DFT results

V2ZnCdO7 (C2), biaxially strained by +1.5% in the (001) plane | DFT-LDA | energy relative to the unstrained cell: 1.364 meV/atom | mean in-plane stress, positive in tension: 1.405 GPa
W3TaS4Se4 (P3m1), +1.6% biaxial strain in the (0001) plane | DFT-LDA | calculated band gap: 0.00 eV
Ru5GeSi4 (R-3m) | SevenNet-l3i5 (machine-learned potential) | volume: 13.0 Å³/atom
ZrHfPb2O6 (R3m), (11-20)-plane biaxial strain: +2.4%, cell clamped out of plane | SevenNet-l3i5+D3(BJ) (machine-learned potential) | energy relative to the unstrained cell: 14.01 meV/atom | mean in-plane stress, positive in tension: 5.924 GPa
hexagonal-diamond Ge (P63/mmc) | Tersoff (force field) | shear modulus (Hill average): 58.08 GPa | Young's modulus (Hill average): 138.8 GPa | elastic constant C11: 156.7 GPa | elastic constant C12: 39.40 GPa | elastic constant C13: 31.25 GPa | elastic constant C33: 164.9 GPa; vs measured: Ge (Fd-3m): shear modulus = 54.8 GPa, Young's modulus = 130 GPa
CdAg (P-6m2) | r²SCAN | density of states within about 0.2 eV of the Fermi level: 0.297 states/eV per atom | mean Fermi velocity: 13.12 10⁵ m/s | shear modulus (Hill average): 23.40 GPa | Young's modulus (Hill average): 64.12 GPa | elastic constant C11: 99.39 GPa | elastic constant C12: 69.65 GPa
MoS2, sheet, +0.8% biaxial strain in its plane | revPBE | electron affinity: 4.15 eV
Al2Se3 (R3), +2.25% biaxial strain in the (0001) plane | r²SCAN | volume: 25.9 Å³/atom; vs measured: unstrained Al2Se3 (Cc): volume = 24.63 Å³/atom (diffraction)
MoSe2, sheet, on the lattice of MoS2 | DFT-LDA | electron affinity: 4.05 eV
Zr2S3Se (P-6m2) | PBE+D3(BJ) | formation energy: -1.41 eV/atom
Bi3AuGa2 (P6/mmm) | GGA-PBEsol | formation energy: 0.07 eV/atom
PdCo (P-6m2), uniaxially strained by -1.2% along [11-20] | GGA-PBEsol | lattice constant a: 2.653 Å | lattice constant c: 4.198 Å | density: 10.82 g/cm³ | mean distance to the nearest neighbour: 2.595 Å | shortest distance from Pd to its first shell of neighbours: 2.595 Å | longest distance from Pd to its first shell of neighbours: 2.653 Å
Ba2MnFeO6 (P4/mmm), +3% biaxial strain in the (001) plane | HSE | net magnetic moment: 0.70 μB/atom
NbTaP2 (Imm2) | revPBE | formation energy: -0.97 eV/atom
AlAs, uniaxially strained by +2.4% along [001] | DFT-LDA | static dielectric constant: 11.6; vs measured: unstrained AlAs (zincblende, F-43m): static permittivity = 10.1 (300 K)
Al4SnO8 (C2/m) | r²SCAN (remark: doubtful: it includes the strain energy of another functional's geometry) | formation energy: -2.94 eV/atom
Sn2BiTaO6 (Pmm2) | GGA-PBEsol (remark: doubtful) | hole mass (harmonic mean over directions): 2.213 m_e
TiSiO4 (F-43m), initially F-43m | GGA-PBEsol | mean electron effective mass: 3.57 m_e
W3NbS2Se6 (Cm), biaxially strained by -0.8% in the (001) plane | PBE+D3(BJ) (remark: doubtful: the average over energy may be far from the value at the Fermi level itself, and can even change the other way) | density of states within about 0.4 eV of the Fermi level: 0.270 states/eV per atom
In3SbSe6, 2D slab | HSE03 | calculated smallest direct gap: 1.526 eV
NbTi3N4 (I4/mmm), biaxially strained by +0.5% in the (110) plane | GGA-PBE | strain normal to the (110) plane: -0.334 %
TaSiC2 (P-4m2) | PET-OMat-S (machine-learned potential) | volume: 12.4 Å³/atom
V2Sc2GeSi (P4mm), uniaxial [100] strain of +2%, laterally clamped | GGA-PBEsol | density of states within about 0.2 eV of the Fermi level: 0.995 states/eV per atom | spin polarisation near the Fermi level: 4.60 % | largest spin moment on one atom: 0.149 μB
MoSSe (P-6m2) | DFT-LDA | volume: 18.1 Å³/atom
TaLa2SbO8 (Cm), biaxially strained by +2% in the (010) plane | HSE06+D3(BJ) (remark: doubtful: it includes the strain energy of another functional's geometry) | energy relative to the unstrained cell: 13.19 meV/atom
Mo2Nb2S5Se3 (P3m1), biaxially strained by +1.6% in the (0001) plane | r2SCAN+D3(BJ) | volume: 20.1 Å³/atom
HfO2 (P42/nmc), under 5 GPa | PET-OMAD-S (machine-learned potential) | volume: 10.6 Å³/atom; vs measured: HfO2 (P21/c) at ambient pressure: volume = 11.53 Å³/atom (diffraction)
Mo2W2SSe7 (P3m1) | DFT-LDA (remark: doubtful: it includes the strain energy of another functional's geometry) | formation energy: -0.67 eV/atom
vacancy-ordered double perovskite K2TiCl6 (Fm-3m), -1.6% uniaxial strain along [110] | r²SCAN | calculated band gap: 2.35 eV
CsGeClI2 (P4/mmm) | rev-vdW-DF2 | formation energy: -1.27 eV/atom
L12 FePt3 (Pm-3m) | GGA-PBE (remark: not the ground state) | bulk modulus: 228 GPa
VCsBr3 (P63/mmc), biaxially strained by +1.5% in the (10-10) plane | GGA-PBE (remark: not the ground state) | net magnetic moment: 0.60 μB/atom